Simulation summary

* Ba2Ag6In (space group P-3m1): DFT-HSE06 density of states within about 0.2 eV of the Fermi level 0.365 states/eV per atom
* La4GeP2Se (space group P2/m), neutral point defect O_i, periodic cell with 32 atoms: DFT-PBEsol density of states within about 0.4 eV of the Fermi level 0.339 states/eV per atom
* In2Al2PSb3 (space group Pm): HISS calculated widest gap near the Fermi level 0.483 eV, calculated gap between filled and empty levels 0.483 eV
* nickel nitride (Ni3N) (space group P6_322), (11-20) facet, 9.1 Å thick: DFT-HSE06 density of states within about 0.2 eV of the Fermi level 0.362 states/eV per atom
* Sn3Ge5Si4 (space group Pm), point defect B_Si (next to 3 Ge and 1 Si), x_B = 12.5%: DFT-HSE06 density of states within about 0.4 eV of the Fermi level 0.113 states/eV per atom
* Mg2ZrAgAuGa2 (space group P2/m): vdW-DF3-opt2 (remark: doubtful: it includes the strain energy of another functional's geometry) formation energy -0.36 eV/atom
* NbMoS2Se2 (space group C2/m), sheet, 2 layers: vdW-DF-cx density of states within about 0.2 eV of the Fermi level 0.559 states/eV per atom
* La3Y5S8 (space group R-3m): optB86b-vdW density of states within about 0.4 eV of the Fermi level 0.512 states/eV per atom
* Hg4ZnSe2Te3 (space group Imm2), (100) facet, 4.4 Å thick: PET-MAD-S 1.6 (machine-learned potential) surface energy 0.18 J/m2
* MoAl (space group P4/nmm): SevenNet-l3i5 (machine-learned potential) shear modulus (Hill average) 48.00 GPa, Young's modulus (Hill average) 130.9 GPa, elastic constant C11 213.4 GPa, elastic constant C12 156.6 GPa, elastic constant C13 126.9 GPa, elastic constant C33 195.9 GPa
* ReSeTe (space group P-1): rVV10 hole mass (harmonic mean over directions) 0.585 m_e, shear modulus (Hill average) 26.90 GPa, Young's modulus (Hill average) 67.90 GPa, Poisson's ratio (Hill average) 0.262
* Ni5Ga2Si (space group I4/mmm), (100) facet, 9.1 Å thick: HISS work function 4.90 eV
* LaMnGe (space group P4/nmm): HSEsol largest spin moment on one atom 3.938 μB [experiment: ordered moment = 2.41 μB (for Mn, 280 K, neutron powder diffraction)]
* Ag3Sn (space group Imm2): MACE-MPA-0 (machine-learned potential) volume 19.7 Å³/atom [experiment: Ag3Sn (Pmmn): volume = 18.49 Å³/atom (diffraction)]
* calcium metagermanate perovskite (space group Pnma), (100) facet, 10.6 Å thick: vdW-DF3-opt2 electron affinity 4.78 eV
* Nb6PtAl (space group Pm-3), neutral point defect Pt_Nb, pure-element reservoirs, 32-atom supercell: DFT-PBEsol formation energy -0.96 eV
* Hf3P (space group Cmcm), (010) surface, 5.1 Å film: DFT-r2SCAN work function 4.06 eV
* HfTi3C2As2 (space group P3m1), (11-20) facet, 4.8 Å thick: r2SCAN+SOC calculated band gap 0.00 eV
* CaZrIr4Si4 (space group P4/mmm), point defect Pd_Ir, 1 of 12 replaced: DFT-r2SCAN lattice constant a 4.017 Å, lattice constant c 9.949 Å, mean distance from the doped site to its 4 nearest neighbours 2.432 Å, change in volume per atom 0.183 %
* Mg2HfO4 (space group Fd-3m), neutral point defect V_Mg, periodic cell with 28 atoms: DFT-PBEsol net spin moment of the cell 2 μB, largest spin moment on one atom 0.275 μB
* SnGe4S2Te3 (space group R3m), (11-20) facet, 6.1 Å thick: DFT-r2SCAN electron affinity 4.22 eV
* In2Au4BiSb (space group Amm2): DFT-PBEsol volume 21.7 Å³/atom
* TmVO4 (space group I41/amd), (110) surface, 5.0 Å film: GAM work function 7.03 eV
* HfFeIrGa (space group F-43m), point defect Os_Ir, 1 of 8 replaced: DFT (LDA) calculated gap between filled and empty levels 0.000 eV